First-principles data

compound  symmetry  case  theory  cell volume per atom [A^3/atom]  measured
monoclinic ordered Ge0.5Si2.5N4  Pm  -0.75% isotropic strain within the (001) plane  PET-OMat-S (machine-learned potential)  10.8  -
NiAl3  R-3m  -  DFT (PBEsol)  14.2  -
trigonal NbZrHfS6  P3m1  -  PBE+D3(BJ)  20.5  -
Ni3Zn3GaSb  Amm2  at 12 GPa  SevenNet-l3i5 (machine-learned potential)  13.0  -
Sc3In2AlN6  C2/m  +1.5% biaxial strain in the (001) plane  DFT (PBE)  11.8  -
AlGa2N3  Cc  -1.5% uniaxial strain along [100]  DFT (PBE)  11.4  -
α-manganese arsenide  P6_3/mmc  -  DFT (PBE)  16.0  MnAs (Pnma): volume 16.73 Å³/atom (diffraction)
trigonal PtBi2 (platinum dibismuthide)  P31m  -4.5% isotropic strain within the (0001) plane  DFT-LDA  24.4  unstrained PtBi2 (Pa-3): volume 25.08 Å³/atom (diffraction)
rhombohedral Fe2BiTiO6  R3  pressurized to 6 GPa  DFT (PBE)  11.3  -
cubic AlN (aluminum nitride)  F-43m  ε_[001] = +2%, uniaxial  DFT (PBE)  10.7  unstrained AlN (P63mc): volume 10.43 Å³/atom (diffraction)
hexagonal VHfN2  P-6m2  +2.4% isotropic strain within the (0001) plane  DFT (PBEsol)  10.2  -
orthorhombic ordered Ba0.8Sr0.2ZrO3  Cmmm  -  DFT (PBE)  15.0  -